Calculated properties

SrLaPrCo2ThO8 [Cm] was studied in HSE06 hybrid DFT, where its atomic volume equals 14.0 Å^3/atom.
Within r2SCANh, ordered Ba₀.₇₅Sr₀.₂₅SnO₃ [Pmmm, #47] is found to have an atomic volume of 13.8 Å^3/atom.
Within HSE06 hybrid DFT, CsNb₃O₈ [P2₁/m, #11] is found to have an atomic volume of 16.5 Å^3/atom.
Within r2SCAN meta-GGA, Al3O4(OH) [C2] is found to have an atomic volume of 8.0 Å^3/atom.
BaIn2Te2 [R-3m] was studied in optB86b-vdW, where its atomic volume equals 36.4 Å^3/atom.
Within r2SCAN meta-GGA, LiNb₂CO₂ [P-3m1, #164] is found to have an atomic volume of 10.5 Å^3/atom.
SnSe2 [I41/acd] was studied in r2SCAN+rVV10, where its atomic volume equals 30.1 Å^3/atom. When SnSe2 (P-3m1) is measured, the volume is 25.74 Å³/atom (diffraction).
KLa₄P₃Te₂ [R-3m, #166] was studied in HSE06 hybrid DFT, where its atomic volume equals 31.6 Å^3/atom.